DFT results

We ran GGA-PBE on AlN (110) (space group F-43m) (film 9.3 angstroms in thickness) and found that its mean nearest-neighbour (NN) spacing is 1.856 Å, its slab thickness between the outermost nuclei is 7.758 Å and its minimum atomic pair distance r$_{min}$ is 1.794 Å.
We ran GGA-PBE on B2 RhMg (110) (film 4.4 angstroms in thickness) and found that its electronic DOS in a window of about ±0.2 eV centered on the Fermi energy is 1.595 states/eV per atom.
We ran GGA-PBE on In$_{5}$P$_{2}$As$_{2}$Sb (space group I-4m2) (remark: doubtful: it includes the strain energy of another functional's geometry) and found that its ΔH$_{f}$ is -0.18 eV per atom.
We ran r2SCAN meta-GGA on Ga substituting for Ti (site 2 of 2) in HfTi2VO8 (space group Cmm2) (1 in 4) and found that its electronic DOS in a window of about ±0.4 eV centered on the Fermi energy is 0.030 states/eV per atom, its DOS spin polarization near E$_{F}$ is 71.76 %, its net μ$_{spin}$ per cell is 1 Bohr magnetons and its largest single-site spin moment (m$_{max}$) is 0.784 Bohr magnetons.
When h-ScN (11-20) (film 9.2 angstroms in thickness) is calculated with LAK (remark: doubtful: it includes the strain energy of another functional's geometry), the E$_{surf}$ is 1.56 J m-2.
When the (111) surface of L12 MnPt3 (space group Pm-3m) (6.8 Å film) is calculated with r2SCAN meta-GGA, the electronic DOS in a window of about ±0.2 eV centered on the Fermi energy is 0.829 states/eV per atom, the DOS spin polarization near E$_{F}$ is -15.33 % and the largest single-site spin moment (m$_{max}$) is 4.302 Bohr magnetons.
We ran GGA-PBEsol on a neutral calcium-site vacancy in ordered Sr$_{0.5}$Ca$_{0.5}$ (space group P4/mmm) (32 atoms per supercell) and found that its electronic DOS in a window of about ±0.4 eV centered on the Fermi energy is 1.264 states/eV per atom.
We ran GGA-PBEsol on a 2D form of TaHfTe$_{4}$ (space group P2/m) (1 monolayer) and found that its vacuum work function is 4.52 eV.
When Si$_{7}$C (space group P3m1) is calculated with MACE-MPA-0 (machine-learned potential), the volume is 18.0 Å^3/atom.
When the (001) surface of PdSn4 (space group Ccce) (13.1 Å film) is calculated with PET-OMat-S (machine-learned potential), the E$_{surf}$ is 0.56 J m-2.
We ran MACE-MPA-0 (machine-learned potential) on Pa$_{4}$S$_{7}$O (space group P-43m) and found that its ΔH$_{f}$ is -1.77 eV per atom.
We ran GGA-PBE on the (010) surface of FeNiB2 (space group Amm2) (8.8 Å film) and found that its mean nearest-neighbour (NN) spacing is 1.934 Å, its slab thickness between the outermost nuclei is 7.218 Å and its minimum atomic pair distance r$_{min}$ is 1.734 Å.
When a neutral nitrogen-site vacancy (site 3 of 8) in ordered Ge$_{0.5}$Si$_{2.5}$N$_{4}$ (space group Pm) (28 atoms per supercell) is calculated with r2SCAN meta-GGA (remark: doubtful), the net μ$_{spin}$ per cell is 0.500 Bohr magnetons and the largest single-site spin moment (m$_{max}$) is 0.051 Bohr magnetons.
When VTaP$_{2}$ (space group Imm2) is calculated with PET-OMat-S (machine-learned potential), the frequency of the lowest Γ-point optical mode (negative values denote imaginary frequencies) is 172.8 cm⁻¹.
We ran LAK on orthorhombic MgSiN$_{2}$ (100) (space group Pna2$_{1}$) (film 13.3 angstroms in thickness) and found that its conduction band minimum below the vacuum level is 2.39 eV.
When SnZrSe$_{4}$ (110) (space group Imma) (film 5.4 angstroms in thickness) is calculated with GGA-PBE, the conduction band minimum below the vacuum level is 4.92 eV.
We ran SevenNet-0 (machine-learned potential) on Ru$_{2}$TiGeO$_{8}$ (space group Immm) and found that its bulk modulus B is 219 GPa.
When rutile MoO$_{2}$ (space group P4$_{2}$/mnm) is calculated with revPBE, the largest single-site spin moment (m$_{max}$) is 1.774 Bohr magnetons.
We ran GGA-PBE on monoclinic ZrO$_{2}$ (010) (film 10.4 angstroms in thickness) and found that its conduction band minimum below the vacuum level is 1.61 eV. Measurements on ZrO2 (phase not stated) find an electron affinity of 2.5 eV.
We ran SevenNet-l3i5 (machine-learned potential) on the (11-20) surface of TlSbTe2 (space group R-3m) (4.5 Å film) and found that its E$_{surf}$ is 0.11 J m-2.
When a lead substitutional on silver in L12 InAg$_{3}$ (1 out of 24) is calculated with GGA-PBEsol, the electronic DOS in a window of about ±0.4 eV centered on the Fermi energy is 0.294 states/eV per atom.
We ran PBEsol+D3(BJ) on neutral sulfur on the indium site (site 1 of 2) in InS (space group P-6m2) (supercell of 32 atoms, under indium-rich conditions) (remark: doubtful: it includes the strain energy of another functional's geometry) and found that its formation energy is 3.67 eV.
When a neutral Cs vacancy in rock-salt CsCl (space group Fm-3m) (32-atom cell) is calculated with GGA-PBEsol (remark: doubtful: the moment doesn't fit the electron count, so bands are partly filled on this k-mesh), the net μ$_{spin}$ per cell is 0.739 Bohr magnetons and the largest single-site spin moment (m$_{max}$) is 0.090 Bohr magnetons.
We ran GGA-PBE on TiSi (space group Cmmm) and found that its unit-cell parameter a is 3.639 Å, its lattice parameter b is 4.199 Å, its lattice parameter c is 3.817 Å, its mass density is 4.325 g cm⁻³, its mean nearest-neighbour (NN) spacing is 2.637 Å and its mean separation ⟨d⟩ between titanium and its 12 closest neighbors is 2.751 Å. When TiSi (Pnma) is measured, the density is 4.32 g/cm³ (X-ray).
When SnRu$_{2}$SeS$_{2}$ (010) (space group Pc) (film 12.0 angstroms in thickness) is calculated with DFT-LDA (remark: doubtful: it includes the strain energy of another functional's geometry), the E$_{surf}$ is 1.36 J m-2.
When a 2D form of Sc$_{2}$Ge$_{2}$S$_{5}$ (space group P-3m1) (1 monolayer) is calculated with GGA-PBE, the ionization potential (IP) is 6.00 eV.
We ran r2SCAN meta-GGA on a 2D form of WTe$_{2}$ and found that its vacuum work function is 4.61 eV.
When Cu$_{5}$Ni$_{2}$ (space group C2/m) is calculated with AM05 (remark: doubtful: it includes the strain energy of another functional's geometry), the ΔH$_{f}$ is 0.04 eV per atom.
We ran GGA-PBEsol on Cs$_{2}$GeCS (11-20) (space group P-6m2) (film 7.1 angstroms in thickness) and found that its electronic DOS in a window of about ±0.2 eV centered on the Fermi energy is 0.863 states/eV per atom.
When PdTiSi$_{2}$ (010) (space group P2$_{1}$/m) (film 7.0 angstroms in thickness) is calculated with vdW-DF-cx (remark: doubtful: it includes the strain energy of another functional's geometry), the E$_{surf}$ is 1.74 J m-2.
When ordered Rb$_{0.5}$Na$_{0.5}$F (space group P4/mmm) is calculated with r2SCAN meta-GGA, the computed direct gap E$_{g}$,dir is 5.733 eV.
When orthorhombic Bi2Se3 (space group Pnma) is calculated with rVV10, the volume is 29.6 Å^3/atom. When Bi2Se3 (Pnma) is measured, the volume is 28.11 Å³/atom (diffraction).